First-principles data

According to LDA, Mg<sub>2</sub>NiAg<sub>3</sub> in R-3m has a calculated VBM–CBM gap of 0.00 eV.
At the PBEsol level, In<sub>2</sub>Ga<sub>2</sub>PAs<sub>3</sub> in P3m1 (+2.4% uniaxial strain parallel to [0001]) shows a calculated VBM–CBM gap of 0.00 eV.
At the MVS level, rock-salt GaN (+2% uniaxial strain parallel to [001]) shows a calculated VBM–CBM gap of 1.80 eV. As measured, unstrained GaN (wurtzite, P63mc) has a band gap of 3.42 eV.
According to HSE06, Ti2Zr3WC3 in P3m1 (on the lattice of Ti2Ta3WC3) has a calculated VBM–CBM gap of 0.00 eV.
At the M06-SX level, HgZn3Se3Te in P3m1 shows a calculated VBM–CBM gap of 0.34 eV.
At the B3LYP level, wurtzite GaP in P63mc (+1.5% biaxial strain in the (11-20) plane) shows a calculated VBM–CBM gap of 2.52 eV. Experiment gives GaP (P63mc) a band gap of 2.19 eV (nanostructure, film, 10 K, photoluminescence excitation).
At the HISS+SOC level, Hg<sub>2</sub>CdSTe<sub>2</sub> in Cm (in the Hg<sub>2</sub>ZnSTe<sub>2</sub> lattice) shows a calculated VBM–CBM gap of 0.67 eV.
At the r2SCAN0 level, CuZn<sub>2</sub>GaTe<sub>4</sub> in I-42m (in the CuCd<sub>2</sub>GaTe<sub>4</sub> lattice) shows a calculated VBM–CBM gap of 2.02 eV.
At the vdW-DF-C09 level, Cs<sub>2</sub>K<sub>2</sub>OCl<sub>2</sub> in I4/mmm shows a calculated VBM–CBM gap of 1.33 eV.
According to LDA, KNaIn<sub>2</sub>I<sub>2</sub>Br<sub>2</sub> in P2/m has a calculated VBM–CBM gap of 2.18 eV.
According to HSE06, InGa<sub>5</sub>As<sub>6</sub> in P31m has a calculated VBM–CBM gap of 1.10 eV.
According to r2SCAN+D3(BJ), chalcopyrite-type CuPN<sub>2</sub> (-1.6% biaxial strain parallel to (110)) has a calculated VBM–CBM gap of 2.07 eV.
At the HSE12+SOC level, In<sub>3</sub>AlAs<sub>2</sub>Bi<sub>2</sub> in P3m1 shows a calculated VBM–CBM gap of 0.00 eV.
According to HISS, SrZn<sub>2</sub>SnGe in I4mm (in the SrZn<sub>2</sub>GaGe lattice) has a calculated VBM–CBM gap of 0.00 eV.
According to HSE06, MgSe in P4<sub>2</sub>/mnm (+0.8% biaxial strain parallel to (100)) has a calculated VBM–CBM gap of 3.59 eV. Experiment gives unstrained MgSe (zinc blende, F-43m) a band gap of 4.05 eV (300 K).
According to HSE06, PbRe<sub>2</sub>O<sub>6</sub> in P-31m (remark: doubtful) has a calculated VBM–CBM gap of 0.23 eV.
According to GW (G0W0 from r2SCAN), Ag<sub>4</sub>Au<sub>4</sub>Se<sub>3</sub>S in Cm has a calculated VBM–CBM gap of 1.34 eV.
At the HSE06 level, fluorite-type CrO<sub>2</sub> shows a calculated VBM–CBM gap of 1.36 eV.
At the HSE06 level, TaVPt<sub>2</sub> in P4/mmm shows a calculated VBM–CBM gap of 0.00 eV.
According to PBEsol, Ga<sub>4</sub>PAs<sub>2</sub>Sb in R3m (in the In<sub>4</sub>PAs<sub>2</sub>Sb lattice) has a calculated VBM–CBM gap of 0.00 eV.
At the DD-RSH-CAM level, Cs<sub>6</sub>OTeS in P3m1 shows a calculated VBM–CBM gap of 3.63 eV.
At the WC level, KLuO<sub>2</sub> in P6<sub>3</sub>/mmc (in the KYO<sub>2</sub> lattice) shows a calculated VBM–CBM gap of 3.31 eV.
According to r2SCANh, Cs4KCuO2Te in P4/mmm (on the lattice of Cs4KCuO2Se) has a calculated VBM–CBM gap of 1.80 eV.
At the HSE06 level, Nb<sub>4</sub>Rh in R-3m shows a calculated VBM–CBM gap of 0.00 eV.
At the HSE06 level, LaCoNiP<sub>2</sub> in I-4m2 (+2% biaxial strain parallel to (001)) shows a calculated VBM–CBM gap of 0.00 eV.
According to DD-r2SCANH, Cs<sub>2</sub>BaZn<sub>2</sub>Se<sub>4</sub> in C2/m has a calculated VBM–CBM gap of 3.40 eV.
According to HSE06, Lu<sub>2</sub>BiSbO<sub>6</sub> in R3 (+1% biaxial strain parallel to (0001)) has a calculated VBM–CBM gap of 4.07 eV.
At the HSE06 level, Pb<sub>4</sub>Se<sub>3</sub>Te in Cmmm shows a calculated VBM–CBM gap of 0.64 eV.
According to MN15, AlBN2 in Cm (+0.5% biaxial strain in the (100) plane) has a calculated VBM–CBM gap of 5.72 eV.
At the r2SCANh level, beta-cristobalite SiO<sub>2</sub> in I-42d shows a calculated VBM–CBM gap of 7.43 eV. Experimentally, SiO2 (amorphous, fused silica) has a band gap of 9.0 eV (298 K).
At the HSE06 level, V2MoPd in P4/nmm shows a calculated VBM–CBM gap of 0.00 eV.
At the LDA level, Li<sub>3</sub>RhO<sub>4</sub> in Cmmm shows a calculated VBM–CBM gap of 0.23 eV.